Formula & Symmetry & System & measured & Theory & Remark & Result \\
\hline
TaHf$_2$S$_3$Se$_3$ & Cm & - & - & HSE & - & density of electronic states g(E) within roughly 0.2 eV on either side of the Fermi level 0.239 states/eV per atom \\
W$_2$RuB$_2$ & P4/mbm & - & - & GGA-PBEsol & - & mass density 14.72 g/cm³; mean nearest-neighbour distance 2.150 Å; a-axis length 5.549 Å; c lattice constant 3.594 Å; mean distance d$_{avg}$ of the 4 nearest atoms from the Ru site 2.222 Å \\
Y$_2$Zr$_2$O$_7$ & C2/m & - & - & GGA-PBEsol & doubtful & m$_h$* (harmonic average over directions) 1.772 m_e \\
SrTlO3 & Pm-3m & on the lattice of BaTlO3 & - & MACE-MPA-0 (machine-learned potential) & - & bulk elastic modulus 71 GPa \\
SrIn & R-3m & started as R-3m & - & r²SCAN & - & single-crystal elastic constant C13 15.66 GPa; single-crystal elastic constant C33 25.39 GPa; single-crystal elastic constant C44 24.85 GPa; Poisson's ratio from the Hill-averaged bulk and shear moduli 0.231; longitudinal sound velocity v$_l$ (polycrystalline) 3.111 km/s; v$_t$ (polycrystal) 1.839 km/s \\
CrMoPt6 & P-6m2 & - & - & HSE & - & computed E$_g$ 0.00 eV \\
SrAg$_2$Te$_2$ & P$\bar{3}$m1 & - & - & r2SCAN-L & - & E$_{form}$ -0.83 eV/atom \\
CdHgGe$_2$P$_3$As & P1 & - & - & HSE & - & computed lowest direct band-gap energy E$_{dir}$ 0.959 eV \\
La$_3$Ni$_2$O$_6$ & I4/mmm & under biaxial strain of -1.2% in the (001) plane & - & SevenNet-0 (machine-learned potential) & - & strain energy per atom 2.537 meV atom⁻¹; average in-plane normal stress (+ tensile, − compressive) -2.411 GPa \\
Nb$_3$TaMo$_4$ & P4/mmm & - & - & HSE & - & frequency of the lowest Γ-point optical mode (negative values denote imaginary frequencies) 50.69 cm-1 \\
CuAgCdSiSe2Te2 & Ama2 & - & - & HSE & - & E$_{form}$ -0.37 eV/atom \\
RuCo$_2$Ni & Cm & under biaxial strain of +4.5% in the (010) plane & - & PET-OMat-S (machine-learned potential) & - & cell volume per atom 12.4 Å3/atom \\
ZnHg$_3$TeSe$_3$ & Cm & - & - & GGA-PBEsol & - & mean distance d$_{avg}$ of the 4 nearest atoms from the Zn site 2.535 Å \\
La$_2$SbO$_2$ & I4/mmm & lattice fixed to that of Y$_2$SbO$_2$ & La2SbO2 (anti-ThCr2Si2 type tetragonal, I4/mmm): band gap 0.17 eV (film, optical absorption) & r²SCAN & - & computed E$_g$ 0.00 eV \\
In$_3$AsSb$_2$ & P$\bar{3}$m1 & uniaxial strain ∥ [0001]: -1.6% & - & BLYP & - & density of electronic states g(E) within roughly 0.4 eV on either side of the Fermi level 0.552 states/eV per atom \\
PbGe4O9 & C2 & +3.6% uniaxial strain along [100], other dimensions held & - & HSEsol & - & computed lowest direct band-gap energy E$_{dir}$ 5.276 eV \\